Compound  Space group  Case  Theory  Calculated E_gap [eV]  experiment
Pt2MgCa2(100)  Immm  d_slab = 8.6 Å  HSEsol  0.00  -
silver gallium ditelluride  P-4m2  -  LC-ωPBE  4.94  AgGaTe2 (I-42d): band gap = 1.36 eV
Sn2Rh4YCa(11-20)  P-6m2  d_slab = 6.7 Å  r²SCAN+SOC  0.00  -
InKH(11-20)  R-3m  d_slab = 5.1 Å  HSE06  0.69  -